DFT results

Q: What does r2SCAN+rVV10 give for gamma-GaSe (R3m) (remark: doubtful: it includes the strain energy of another functional's geometry)?
A: The E_f is -0.67 eV atom⁻¹.
In the lab, GaSe (phase not stated) shows a formation enthalpy of -158.99 kJ/mol (298 K).

Q: What does vdW-DF2 give for 6H-ZnSe (P63mc before relaxation)?
A: The volume is 25.0 Å^3/atom.
As measured, ZnSe (F-43m) has a volume of 22.76 Å³/atom (diffraction).

Task: estimate the revTPSS result for InGaAsBi (#25) (+2.4% equibiaxial strain in (100)).
Answer: calculated band gap Eg 0.00 eV

Task: estimate the PBE result for cubic WO₃ (lattice parameters set to ReO₃ values) (remark: doubtful).
Answer: B0 278 GPa
When unstrained WO3 (P21/c) is measured, the bulk modulus is 27 GPa.

Q: What does PET-MAD-S 1.6 (machine-learned potential) give for Au₃Pb (#59)?
A: The B0 is 67 GPa.

Q: What does r2SCAN+D3(BJ)-ATM give for yavapaiite-type BaSnP₂O₈?
A: The calculated Eg (direct) is 4.969 eV.
Measurements on it find an optical gap of 3.65 eV (UV absorption edge, UV-Vis absorption).

Q: What does r2SCAN give for Sc3InN4 (P21/m)?
A: The a is 5.556 Å, the cell parameter along the b axis is 3.226 Å, the c-axis lattice parameter is 10.66 Å, the density is 5.390 g/cm3, the mean nearest-neighbor separation is 2.245 Å and the angle between the a and c axes of the conventional cell is 99.67 °.

Q: What does LDA give for SnHf3O8 (P3m1) (+1.5% biaxial strain in the (0001) plane)?
A: The me* is 1.12 m₀.

Q: What does vdW-DF give for MgCd₂Se₃ (#4) (uniaxially strained by +1% along [010], zero transverse strain)?
A: The calculated band gap Eg is 1.42 eV.

Q: What does PBEsol give for TiTa2V5C4 (P3m1) (-3% biaxial strain in the (0001) plane)?
A: The a is 2.862 Å, the c-axis lattice parameter is 18.84 Å, the density is 8.853 g/cm3, the mean nearest-neighbor separation is 2.026 Å, the shortest Ti–neighbor distance in the first coordination shell is 2.081 Å and the distance from Ti to its farthest first-shell neighbor is 2.081 Å.

Task: estimate the MACE-MPA-0 (machine-learned potential) result for Li2Si2O5 (I41/a).
Answer: E_f -2.68 eV atom⁻¹
When Li2Si2O5 (phase not stated) is measured, the formation enthalpy is -586.8 kcal/mol (single crystal, 298 K).

Task: estimate the Stillinger-Weber (force field) result for ordered HgS₀.₅Se₀.₅ (#115) (+0.5% equibiaxial strain in (001)).
Answer: wavenumber of the lowest-lying optical phonon at the Brillouin zone centre (negative if imaginary) 69.80 1/cm

Q: What does PBE+D3(BJ) give for Hf₂ZrSe₃Te₃ (#156) ((0001)-plane biaxial strain: +1%, cell clamped out of plane)?
A: The DOS near EF (about ±0.2 eV) is 0.207 states/eV per atom, the strain energy is 1.788 meV per atom and the mean in-plane normal stress in the tension-positive convention is 1.077 GPa.

Q: What does LDA give for Ta2Si2CGe3 (Cmm2) (at 12 GPa)?
A: The a is 8.622 Å, the cell parameter along the b axis is 15.58 Å, the c-axis lattice parameter is 3.378 Å, the density is 9.487 g/cm3, the mean nearest-neighbor separation is 2.267 Å and the shortest Ge–neighbor distance in the first coordination shell is 2.434 Å.

Q: What does PET-OMat-S (machine-learned potential) give for AuSbO2 (R-3m)?
A: The B0 is 93 GPa.

Q: What does r2SCAN give for V₂AlC MAX phase (#194) ([0001] axis strained uniaxially by +1%)?
A: The volume is 11.9 Å^3/atom.

Task: estimate the GFN1-xTB (tight binding) result for 14H-SiC (#156).
Answer: me* 0.62 m₀
In experiments on SiC (phase not stated), the electron mass is 0.6 m_e.

Q: What does PBE give for VMn2Si12 (C2/c)?
A: The volume is 14.1 Å^3/atom.

Q: What does PBEsol give for CrTiN₂ (#123) ([001] axis strained uniaxially by +3.6%)?
A: The mean transverse normal strain is -0.540 %.

Q: What does GLLB-SC give for double perovskite Cs₂AgInF₆ ([001] axis strained uniaxially by -3%)?
A: The hole eff. mass (directional harmonic avg.) is 1.836 m₀.

Task: estimate the PBE+U result for ZnSiN₂ (#14).
Answer: calculated Eg (direct) 3.366 eV

Q: What does r2SCAN give for Ga₃AlAs₃Sb (#8) ([001] axis strained uniaxially by +1.6%)?
A: The hole eff. mass (directional harmonic avg.) is 0.124 m₀, the strain energy is 2.084 meV per atom and the tension-positive uniaxial stress is 1.762 GPa.

Task: estimate the r2SCAN+D3(BJ) result for MoSTe (#160) (-1.6% equibiaxial strain in (0001)).
Answer: strain perpendicular to the (0001) plane 1.010 %

Task: estimate the PBEsol result for NiAs-type IrSn (#194).
Answer: DOS near EF (about ±0.2 eV) 0.409 states/eV per atom and average band velocity magnitude at EF 7.494 10⁵ m/s